compound	symmetry	case	theory	remark	calculated smallest direct gap [eV]	measured
YScGaN3	Imm2, orthorhombic	-	optB88-vdW	-	1.648	-
BCT-zinc monoxide	-	-	GW (G0W0 from PBE)	-	1.814	ZnO (P63mc): band gap 3.2 eV (bulk)
K2AgGaCl6	Fm-3m	-1.5% biaxial strain in the (111) plane, other dimensions held	HSE06@PBE	-	2.013	-
SnSi2GeO8	C2, monoclinic	-	PBE0	-	6.114	-
ScInN2	P3m1, trigonal	-	GGA-PBEsol	-	1.440	-
Hf3ZrO8	Cmmm	at 2.5 GPa	PBE0@PBE	-	6.139	-
KSbS2	C2/c, monoclinic	[001], [010] shear strain component = +3.38%	HSE06@PBE	-	2.335	unstrained KSbS2 (C2/c): band gap 1.67 eV (polycrystal, 300 K, database entry flagged as not calculated)
CuPS2	Pnma, orthorhombic	-	HSE	doubtful: the step to a band edge, which was taken from another method's bands, may not hold here	1.119	-
Cd5HgS6	P3m1, trigonal	[0001], [11-20] shear strain component = +3.38%	HSE06@PBE	-	1.535	-
chalcopyrite silver gallium ditelluride	-	-	r²SCAN	-	0.740	band gap 1.32 eV
Sn2PbSeTe2	P3m1, trigonal	-	GLLB-SC	-	0.501	-
In2GaBAs4	I-4, tetragonal	-	HSE06@PBE	-	1.138	-
BaSrZr2O6	P4/mmm, tetragonal	+2.4% [001] uniaxial strain	HSE06@PBE	-	5.065	-
HfZrS4	-	2D sheet, both in-plane lattice constants changed by -1%	GGA-PBEsol	-	0.904	-
ZnSiN2 (zinc silicon nitride)	Pna2_1, orthorhombic	cell parameters taken from ZnGeN2	HSE06@PBE	-	4.040	-
Al2PSb	R3m, rhombohedral	P = 8 GPa	GW (G0W0 from PBE)	-	1.502	-
WZ aluminium arsenide	-	+2.4% isotropic strain within the (10-10) plane	GW (G0W0 from PBE)	-	2.158	unstrained AlAs (cubic, F-43m): smallest direct gap 2.95 eV
InScAl2N4	P3m1, trigonal	+2% isotropic strain within the (10-10) plane	HSE	-	2.436	-
HfSnO4	Cmmm, orthorhombic	-	GGA-PBE	-	2.199	-
KNa4LiSb2	R-3m, rhombohedral	-	HSE03	-	0.957	-
Cd2SSe	P3m1	+0.5% biaxial strain in the (0001) plane	HSE06@PBE	-	1.454	-
MnPS3 (manganese thiophosphate)	C2/m, monoclinic	-0.8% isotropic strain within the (001) plane	rev-vdW-DF2	-	1.001	unstrained MnPS3 (C2/m): optical gap 2.94 eV (with localised transitions between d levels at lower energies, at 5 K)
Ga2AlN3	I-4m2, tetragonal	[100], [001] shear strain component = +3%	HSE06@PBE	-	3.679	Ga2AlN3 (alloy, P63mc): band gap 4.09 eV (film, photoluminescence peak)
NaNbO3 (sodium metaniobate)	R3m, rhombohedral	-	RPBE	-	3.391	NaNbO3 (Pbcm): smallest direct gap 4.45 eV (295 K, spectroscopic ellipsometry)